r2SCAN predicts that a (10-1) slab of Y2PdGa in P21/m, No. 11 (Y-terminated, with Y and Ga beneath) has an electron work function of 3.21 eV.
r2SCAN predicts that a (100) slab of Dy3Cu4Sn4 in Immm, No. 71 (Dy3Cu4Sn4-terminated, with Dy3Cu4Sn4 beneath) has an electron work function of 4.07 eV.
r2SCAN gives a (101) slab of tetragonal Mn3Ge (Mn-terminated, with Mn and Ge beneath) an electron work function of 4.14 eV.
r2SCAN predicts that the (111) surface of CoIrP in F-43m (ending in Ir over P) has an electron work function of 5.07 eV.
r2SCAN gives a (010) slab of Ba4Sn2O in P21/m, No. 11 (terminated by a half-occupied layer of Ba, with Ba2Sn2O and 2 Ba beneath) an electron work function of 1.80 eV.
r2SCAN predicts that the (0001) surface of Sc6FeSb2 in P-62m (ending in Sc3Fe over Sc3Sb2) has an electron work function of 2.89 eV.
r2SCAN+rVV10 predicts that the (001) surface of La5AuSe4 in Immm (ending in LaSe over LaSe, LaSe and LaAu) has an electron work function of 2.34 eV.
r2SCAN gives a (10-11) slab of Nb2CP MAX phase (Nb-terminated, with C beneath) an electron work function of 3.41 eV.
r2SCAN predicts that a (010) slab of BaFeN2 in Cmce, No. 64 (Fe-terminated, with 2 N beneath) has an electron work function of 3.93 eV.
r2SCAN predicts that a (101) slab of ScZr6In in P4/mmm, No. 123 (terminated by a half-occupied layer of Zr, with ScZr beneath) has an electron work function of 3.21 eV.
r2SCAN+rVV10 predicts that a (110) slab of La3Au3Bi4 in I-43d, No. 220 (terminated by 2 Bi, with LaAu beneath) has an electron work function of 4.47 eV.
r2SCAN predicts that a (100) slab of Hf4CN3 in Pm-3m, No. 221 (Hf2N2-terminated, with Hf2CN beneath) has an electron work function of 2.09 eV.
r2SCAN predicts that a (110) slab of 6H-SrIrO3 (terminated by Sr (out of SrIr), with O, a half-occupied layer of O and O beneath) has an electron work function of 3.11 eV. As measured, SrIrO3 (orthorhombic perovskite, Pnma) has a work function of 5.3 eV (film, XPS secondary electron cut-off).
r2SCAN gives a (10-11) slab of C14 Laves phase TaCo2 (terminated by a half-occupied layer of Ta, with TaCo beneath) an electron work function of 4.42 eV.
r2SCAN predicts that a (112) slab of D022 HfGa3 (HfGa3-terminated, with HfGa3 beneath) has an electron work function of 3.98 eV.
r2SCAN predicts that a (001) slab of beta-iron disilicide (terminated by 2 Si, with 2 Fe beneath) has an electron work function of 4.83 eV. As measured, FeSi2 (Cmce) has a work function of 4.7 eV (film, ultraviolet photoelectron spectroscopy).
r2SCAN predicts that a (001) slab of Er2Ni2In in Cmmm, No. 65 (terminated by 2 Er, with Ni2In beneath) has an electron work function of 3.21 eV.
r2SCAN gives a (100) slab of CrV2S4 in C2/m, No. 12 (S-terminated, with V beneath) an electron work function of 5.06 eV.
r2SCAN predicts that the (100) surface of V6O13 in C2/m (ending in O over O and V) has an electron work function of 7.00 eV.
r2SCAN predicts that a (001) slab of Sc4HfAg3 in P4/mmm, No. 123 (Ag-terminated, with Sc beneath) has an electron work function of 3.99 eV.
r2SCAN gives a (10-11) slab of kagome iron monostannide (Sn-terminated, with FeSn beneath) an electron work function of 4.46 eV. In the lab, FeSn (hexagonal kagome (alternating Fe3Sn and Sn2 layers), P6/mmm) shows a work function of 4.1 eV (film, (0001) face, secondary electron cut-off photoemission).
r2SCAN predicts that a (101) slab of BaMg12 in I4/mmm, No. 139 (Mg-terminated, with BaMg4 beneath) has an electron work function of 3.31 eV.
r2SCAN predicts that the (01-12) surface of shandite-type Ni3Sn2S2 in R-3m (ending in S over 2 Ni) has an electron work function of 5.35 eV.
r2SCAN gives a (001) slab of Zr3AuIn2 in P4/mmm, No. 123 (Zr-terminated, with In, Zr and Au beneath) an electron work function of 4.24 eV.
r2SCAN gives a (100) slab of YPtSi in Pnma, No. 62 (terminated by 2 Y, with Si beneath) an electron work function of 3.25 eV.
r2SCAN+rVV10 predicts that a (001) slab of BaCuAgSb2 in P4/nmm, No. 129 (Ba-terminated, with Sb beneath) has an electron work function of 2.16 eV.
r2SCAN gives a (010) slab of Co4Ir5 in Immm, No. 71 (terminated by Ir (out of Co2Ir), with 2 Co (out of Co2Ir), 3 Ir, Co2Ir, Co2Ir and 3 Ir beneath) an electron work function of 4.74 eV.
r2SCAN predicts that a (100) slab of Ba2CaRuO6 in Fm-3m, No. 225 (O-terminated, with 2 Ba beneath) has an electron work function of 3.80 eV.
r2SCAN gives a (-212) slab of Ge7Si25 in P1, No. 1 (Ge2Si14-terminated, with Ge5Si11 beneath) an electron work function of 4.84 eV.
r2SCAN gives a (0001) slab of YbZn2As2 in P-3m1, No. 164 (Zn-terminated, with As beneath) an electron work function of 3.62 eV.
r2SCAN gives a (21-30) slab of Zr6FeTe2 in P-62m, No. 189 (Zr-terminated, with Zr, Zr, Te and Fe beneath) an electron work function of 3.52 eV.
r2SCAN predicts that a (001) slab of La3Cu in Cmcm, No. 63 (La-terminated, with LaCu beneath) has an electron work function of 2.85 eV.